DFT results

According to LDA, hexagonal Co$_2$RhNiP$_2$ [P$\bar{6}$2m] (remark: doubtful) has an average DOS within approximately ±0.4 eV of the Fermi level of 0.844 states/eV per atom and a spin polarization near the Fermi level of -7.94 %.
At the BLYP level, Fe3P2O10 [C2/m] (+2% uniaxial strain along [100]) shows an average DOS within approximately ±0.4 eV of the Fermi level of 0.305 states/eV per atom, a spin polarization near the Fermi level of -33.95 % and a largest local spin magnetic moment μ$_{spin}$ of 3.838 μ_B.
According to r²SCAN, rhombohedral Li$_3$Ru$_3$PdO$_8$ [R$\bar{3}$m] (remark: doubtful: two programs disagree under PBEsol) has an average DOS within approximately ±0.4 eV of the Fermi level of 0.260 states/eV per atom.
At the MS2 level, rhombohedral CaMn$_4$O$_8$ [R$\bar{3}$m] shows an average DOS within approximately ±0.4 eV of the Fermi level of 0.191 states/eV per atom, a spin polarization near the Fermi level of -100 % and a largest local spin magnetic moment μ$_{spin}$ of 2.301 μ_B.
At the AM05 level, cubic Ti$_4$Co$_7$Al$_6$ [Im$\bar{3}$m] shows an average DOS within approximately ±0.4 eV of the Fermi level of 0.996 states/eV per atom and a largest local spin magnetic moment μ$_{spin}$ of 0.372 μ_B.
At the GGA-PBE level, rhombohedral Bi [R-3m] (remark: doubtful) shows an average DOS within approximately ±0.4 eV of the Fermi level of 0.188 states/eV per atom, a free-carrier plasma energy in the c direction of 1.843 eV, a product of resistivity and electron mean free path, averaged over directions of 85.96 10⁻¹⁶ Ω m², an in-plane ρ$_0$ × λ (⊥ c) of 76.97 10⁻¹⁶ Ω m² and a ρλ product along [001] of 112.2 10⁻¹⁶ Ω m².
At the GGA-PBE level, monoclinic ordered Mo$_{0.375}$W$_{0.625}$N [C2/m] (remark: doubtful: the cells may differ in a second way, such as a distortion that only some of them made, so their differences needn't come from the stated change) shows an average DOS within approximately ±0.4 eV of the Fermi level of 0.430 states/eV per atom and a total-energy difference E − E(ordered Cm) of 7.226 meV/atom.
At the GGA-PBE level, spinel GeFe$_2$O$_4$ (ferromagnetic) shows an average DOS within approximately ±0.4 eV of the Fermi level of 0.457 states/eV per atom, a spin polarization near the Fermi level of -99.10 % and a largest local spin magnetic moment μ$_{spin}$ of 3.525 μ_B. Experiment gives GeFe2O4 (Fd-3m) an ordered moment of 4.05 μB (for Fe, 1.8 K, neutron powder diffraction).
According to GGA-PBEsol, monoclinic TaWN$_2$ [Cm] (biaxial ε$_∥$ = +0.8%, (001) plane) has an average DOS within approximately ±0.4 eV of the Fermi level of 0.416 states/eV per atom, an elastic strain energy of 2.184 meV/atom and a direction-averaged in-plane stress σ$_{ip}$ (positive for tension) of 3.992 GPa.
At the PBE+D3(BJ) level, NbWSe4 [C2/m] (remark: doubtful) shows an average DOS within approximately ±0.4 eV of the Fermi level of 0.459 states/eV per atom.
At the LDA level, hexagonal CsNa$_2$ [P6$_3$/mmc] shows an average DOS within approximately ±0.4 eV of the Fermi level of 0.594 states/eV per atom.
At the GGA-PBEsol level, tetragonal LaGdCuO$_4$ [I4mm] shows an average DOS within approximately ±0.4 eV of the Fermi level of 0.164 states/eV per atom, a spin polarization near the Fermi level of 21.93 % and a largest local spin magnetic moment μ$_{spin}$ of 6.772 μ_B.
At the GGA-PBEsol level, CaZn9Co2 [P6/mmm] shows an average DOS within approximately ±0.4 eV of the Fermi level of 0.531 states/eV per atom.
According to GGA-PBEsol, tetragonal ZrTaC$_2$ [P4/mmm] has an average DOS within approximately ±0.4 eV of the Fermi level of 0.276 states/eV per atom and a total-energy difference E − E(ordered R$\bar{3}$m) of 37.12 meV/atom.
According to optB88-vdW, orthorhombic Mo$_3$CB$_2$ [Amm2] has an average DOS within approximately ±0.4 eV of the Fermi level of 0.483 states/eV per atom.
At the optB88-vdW level, orthorhombic Pt$_{10}$In$_2$CSe [Pmmm] shows an average DOS within approximately ±0.4 eV of the Fermi level of 0.407 states/eV per atom.